Q: What does r2SCAN meta-GGA give for N6Re3Ti (space group P6_3/mcm, #193)?
A: The cell volume per atom is 11 Å3/atom.

Q: What does r2SCAN meta-GGA give for O5TaV (space group Pnma, #62)?
A: The cell volume per atom is 14 Å3/atom.
Experiment gives it a volume of 16.19 Å³/atom (diffraction).

Q: What does r2SCAN meta-GGA give for Al6Ga11Ni18Zn (space group Pm, #6)?
A: The cell volume per atom is 12 Å3/atom.

Task: estimate the r2SCAN meta-GGA result for Au3N9Ti10 (space group P-3m1, #164).
Answer: cell volume per atom 11 Å3/atom

Task: estimate the r2SCAN meta-GGA result for Sr5Nb16O32 (space group C2).
Answer: cell volume per atom 14 Å3/atom

Task: estimate the r2SCAN meta-GGA result for Ni2ThY2 (space group C2/m, #12).
Answer: cell volume per atom 23 Å3/atom

Q: What does r2SCAN meta-GGA give for Ba2CuLiO10Sc4Sr4Te4Zn (space group C222, #21)?
A: The cell volume per atom is 18 Å3/atom.

Task: estimate the r2SCAN meta-GGA result for Li2MgHfZrN4 (space group R3m).
Answer: cell volume per atom 11 Å3/atom

Q: What does r2SCAN meta-GGA give for Pd4Rh4TeZn6 (space group P4mm, #99)?
A: The cell volume per atom is 15 Å3/atom.

Task: estimate the vdW-DF3-opt2 result for ordered Ge0.5Si0.5 (space group Pnma, #62).
Answer: cell volume per atom 22 Å3/atom

Q: What does r2SCAN meta-GGA give for Bi2Ge2O7 (space group I-42d, #122)?
A: The cell volume per atom is 12 Å3/atom.

Task: estimate the r²SCAN+rVV10 result for AsCuO2 (space group Pbcm, #57).
Answer: cell volume per atom 14 Å3/atom

Q: What does r2SCAN meta-GGA give for CeLuSb2 (space group R-3m, #166)?
A: The cell volume per atom is 31 Å3/atom.

Q: What does r2SCAN meta-GGA give for In2GaAlO6 (space group P-1)?
A: The cell volume per atom is 12 Å3/atom.

Task: estimate the r²SCAN+rVV10 result for CsP3Si17 (space group Pmmn, #59).
Answer: cell volume per atom 21 Å3/atom

Task: estimate the r2SCAN meta-GGA result for CoLa (space group R-3m, #166).
Answer: cell volume per atom 26 Å3/atom

Task: estimate the HSE06 hybrid DFT result for MgBeGe2As4 (space group I-4).
Answer: cell volume per atom 22 Å3/atom

Q: What does r2SCAN meta-GGA give for BeCd4S5 (space group I-4, #82)?
A: The cell volume per atom is 23 Å3/atom.

Task: estimate the r2SCAN meta-GGA result for AgClIr2P2 (space group I4/mmm, #139).
Answer: cell volume per atom 19 Å3/atom

Task: estimate the r²SCANh result for B8Ca23HgO24Sb8 (space group P1, #1).
Answer: cell volume per atom 18 Å3/atom

Q: What does r²SCAN+rVV10 give for As8GdIn23Se24 (space group Cm, #8)?
A: The cell volume per atom is 29 Å3/atom.

Q: What does r²SCAN+rVV10 give for Li2MgSe4Sn (space group Pc, #7)?
A: The cell volume per atom is 25 Å3/atom.

Task: estimate the r2SCAN meta-GGA result for BaSi (space group P212121).
Answer: cell volume per atom 31 Å3/atom
Measurements on BaSi (Cmcm) find a volume of 30.97 Å³/atom (diffraction).

Q: What does r2SCAN meta-GGA give for Al2OsTh (space group Cmcm, #63) (treated as non-magnetic)?
A: The cell volume per atom is 20 Å3/atom.